Simulation summary

When Mg7 N6 Si1 (space group Ibam) (under biaxial strain of -0.8% in the (001) plane) is calculated with PBE, the volume is 11.5 Å^3/atom.
When rhombohedral double perovskite Ba₂BiTaO₆ is calculated with SevenNet-l3i5 (machine-learned potential), the E_form is -2.54 eV per atom.
We ran LDA on Mn1 Ni1 S2 (space group Fd3̄m) and found that its magnetization M is 0.72 Bohr magnetons per atom.
We ran BLYP on a two-dimensional crystal of Bi2 Se1 Te2 and found that its electron affinity χ is 4.18 eV.
We ran PET-OMat-S (machine-learned potential) on ordered Ta₀.₅Nb₀.₅Ru (space group P4/mmm) (under biaxial strain of -1.6% in the (001) plane) and found that its strain energy is 7.978 meV/atom and its average in-plane stress (tensile positive) is -4.965 GPa.
When Cd1 Ge1 P2 (space group R3m) (under biaxial strain of -3% in the (0001) plane) is calculated with PBEsol, the ε_⊥ (normal to the (0001) plane) is 2.164 %.
We ran PBEsol on Cu3 Ni1 (space group C2/m) (under biaxial strain of +2.25% in the (001) plane) and found that its largest Cu–ligand distance in the first coordination shell is 2.573 Å and its ε_⊥ (normal to the (001) plane) is -2.775 %.
We ran PBEsol on cubic AlP and found that its Poisson's ratio (Voigt–Reuss–Hill average) is 0.275, its Vickers hardness H_V from an empirical formula is 6.946 GPa, its v_L (polycrystal) is 7.934 km/s, its transverse elastic wave velocity in the polycrystal is 4.420 km/s and its elastic-constant Debye temperature T_D is 536.0 K. When AlP (F-43m) is measured, the Vickers hardness is 9.4 GPa (zincblende) and the Debye temperature is 687 K (300 K).
We ran PBEsol on I1 Li1 (space group Fm3̄m) (remark: without LO-TO splitting) and found that its highest Γ-point phonon frequency is 161 cm^-1. In experiments on I1 Li1 (Fm-3m), the highest zone-centre phonon is 144 cm⁻¹ (film, far-infrared transmission).
We ran r2SCAN on Ba2 Nb1 O6 Sc1 (space group P4/mmm) and found that its E_form is -3.41 eV per atom.
When Co2 Fe2 N1 (space group P4/mmm) (under biaxial strain of -2.4% in the (001) plane) is calculated with PBE, the volume is 10.2 Å^3/atom.
We ran HSE06@PBE on O6 Pb1 Sn2 Sr1 (space group Pmm2) and found that its calculated VBM–CBM gap is 2.56 eV.
When Cd1 O4 Sn1 Zn2 (space group C2/m) is calculated with SevenNet-l3i5 (machine-learned potential), the E_form is -1.05 eV per atom.
When Si (space group Pm3̄m) (initial space group: Pm-3m) is calculated with LDA, the volume is 15.7 Å^3/atom. In experiments on Si (Fd-3m), the volume is 20.02 Å³/atom (298 K, diffraction).
When S2 W1 (space group P6₃/mmc) (under biaxial strain of +4.5% in the (0001) plane) is calculated with LDA (VWN)+SOC, the calculated lowest direct bandgap is 1.109 eV. Measurements on unstrained S2 W1 (P63/mmc) find a smallest direct gap of 1.97 eV (spectroscopic ellipsometry).
We ran CHGNet 0.3.0 (machine-learned potential) on ordered Cd₀.₅Zn₀.₅WO₄ (space group P2) (uniaxially strained by +0.8% along [001]) and found that its strain energy is 0.312 meV/atom and its σ_uniaxial (tensile > 0) is 1.014 GPa.
We ran PBEsol on Fe5CuSe6 (space group R-3) (+1% biaxial strain in the (0001) plane) and found that its mean density of states in a window of roughly ±0.4 eV centred on E_F is 1.001 states/eV per atom, its spin polarization around the Fermi energy is -38.01 % and its highest spin moment of any atom is 2.539 μB.
We ran PBEsol on Cs1 La1 Nb2 O7 (space group P4/mmm) (uniaxially strained by +1.5% along [001]) and found that its a-axis lattice constant is 3.868 Å, its cell length c is 11.41 Å, its density ρ is 5.537 g/cc, its average nearest-neighbor distance is 2.103 Å, its shortest center-to-vertex distance in the La coordination polyhedron is 2.671 Å and its largest La–ligand distance in the first coordination shell is 2.735 Å. Measurements on unstrained Cs1 La1 Nb2 O7 (P4/mmm) find a = 3.908, c = 11.16 Å (296 K, diffraction).
When wurtzite AlN (space group P6₃mc) (uniaxially strained by -0.75% along [112̄0]) is calculated with PBE (remark: without LO-TO splitting), the highest Γ-point phonon frequency is 710 cm^-1. In experiments on AlN (F-43m), the highest zone-centre phonon is 646 cm⁻¹ (film, infrared spectroscopic ellipsometry).
When SnWO5 (space group Pm) (-1.6% biaxial strain in the (001) plane) is calculated with PBEsol, the average in-plane stress (tensile positive) is -4.711 GPa.
We ran PBE on Ag6 In1 Sn1 (space group P4/mmm) (under biaxial strain of -1% in the (100) plane) and found that its volume is 19.1 Å^3/atom.
We ran PBE on L12 Pt₃Sn and found that its wavenumber of the lowest-lying optical phonon at the Brillouin zone centre (negative if imaginary) is 83.54 cm^-1.
We ran PET-OMAD-S (machine-learned potential) on C1 Ge3 Pb1 Si3 (space group Pmm2) (under biaxial strain of -1% in the (100) plane) and found that its volume is 19.3 Å^3/atom.
When Bi1 Cs1 Nb2 O7 (space group P4/mmm) is calculated with PBEsol, the a-axis lattice constant is 3.872 Å, the cell length c is 11.28 Å, the density ρ is 6.282 g/cc and the average nearest-neighbor distance is 2.102 Å.
We ran LDA on Pt3 Se5 Te1 (space group P31m) (uniaxially strained by -3% along [112̄0]) and found that its mean density of states in a window of roughly ±0.2 eV centred on E_F is 0.292 states/eV per atom.
When Ag1 Cu2 Sn1 (space group Pmmn) is calculated with PBEsol, the E_form is 0.01 eV per atom.
We ran TASK on AlGaN2 (space group P3m1) (-1.5% uniaxial strain along [1-100]) and found that its calculated VBM–CBM gap is 3.97 eV.
When L12 AlFe₃ is calculated with WC, the mean density of states in a window of roughly ±0.2 eV centred on E_F is 0.661 states/eV per atom, the average v_F is 2.763 10⁵ m/s, the spin polarization around the Fermi energy is -7.24 % and the highest spin moment of any atom is 2.251 μB. Measurements on AlFe3 (bcc, CsCl superlattice) find an ordered moment of 2.14 μB (for Fe, Fe II site).
We ran PBEsol on As1 Ba1 Cd1 F1 (space group P4/nmm) (+3% strain along [001], no Poisson relaxation) and found that its electron effective mass m* is 0.25 m₀.
We ran PBEsol on Au1 Pt1 (space group R3̄m) and found that its volume is 16.1 Å^3/atom.
We ran PBEsol on Ni1 Ti2 (space group Fd3̄m) (uniaxially strained by -2.4% along [001]) and found that its mean density of states in a window of roughly ±0.4 eV centred on E_F is 1.457 states/eV per atom, its strain energy is 3.129 meV/atom and its σ_uniaxial (tensile > 0) is -2.567 GPa.
When ordered Sb₂S₁.₅Te₁.₅ (space group Immm) (pressurized to 8 GPa) is calculated with SCAN, the calculated VBM–CBM gap is 0.00 eV.